DFT results

r2SCAN, of the electrons alone gives LaLuO$_{3}$ in R3c, #161 a RI of 2.066 and a linear birefringence of 0.065. r2SCAN, of the electrons alone, at long wavelengths predicts that Si$_{2}$O$_{3}$ClF in P3, #143 has a RI of 1.434 and a linear birefringence of 0.029. r2SCAN, of the electrons alone, at long wavelengths gives ordered ZnTe$_{0.75}$S$_{0.25}$ in P$\bar{4}$3m, #215 a RI of 2.704 and a linear birefringence of 0.000. PBEsol+U, of the electrons alone, at long wavelengths predicts that Al2VO3(OH)3 in P212121 has a RI of 1.973 and a linear birefringence of 0.049. r2SCAN, of the electrons alone gives BN in R3m, #160 a RI of 2.112 and a linear birefringence of 0.032. In experiments on BN (hexagonal layered (hBN), P63/mmc), the size of the birefringence is 0.9 (single crystal, at 250 nm, optically negative, imaging spectroscopic ellipsometry). In experiments on BN (phase not stated), the refractive index is 2.117 (at 589 nm, cation coordination 4, mean if anisotropic). PBE+U, of the electrons alone, at long wavelengths predicts that CmBO$_{3}$ in Pnma, #62 has a RI of 1.980 and a linear birefringence of 0.108. r2SCAN, of the electrons alone, at long wavelengths gives CsSrTeCl in P4/nmm, #129 a RI of 1.939 and a linear birefringence of 0.106. PBEsol, of the electrons alone gives GdLuO$_{3}$ in R3c, #161 a RI of 2.139 and a linear birefringence of 0.064.